Calculated properties

We ran r2SCAN meta-GGA on YRuVO6 (P-1) and found that its mass density is 5.45 g/cm^3, its decomposition energy ΔEd (compound minus competing phases) is 59 meV per atom, its atomisation energy per atom is 6.11 eV atom⁻¹ and its density of states at the Fermi level is 0.15 per eV per atom. We ran G0W0 from HSE06 on Cu3Mn2O6Sb (C2/m, monoclinic) (start: HSE06) and found that its G₀W₀(HSE06) fundamental gap is 2.73 eV, its G0W0/HSE06 lowest spin-allowed direct bandgap is 2.76 eV, its spin splitting of the conduction band edge (HSE06+G0W0) is 0.00 eV and its energy separation between spin-up and spin-down valence band maxima from one-shot GW on HSE06 is 0.00 eV. Measurements on CuFeO2 (P63/mmc) find a volume of 11.42 Å³/atom (diffraction). We ran r²SCAN+U on 2H-cuprous ferrite and found that its average volume per atom is 11.5 Å³/atom. We ran r2SCAN meta-GGA on MoNb2O6 (P63/mcm, hexagonal) and found that its maximum local moment m_max is 1.39 Bohr magnetons, its μ0M is 0.45 T, its magnitude of the spin polarization at the Fermi level is 96 % and its E(lowest non-FM order) − E(FM) is 26 meV per magnetic atom.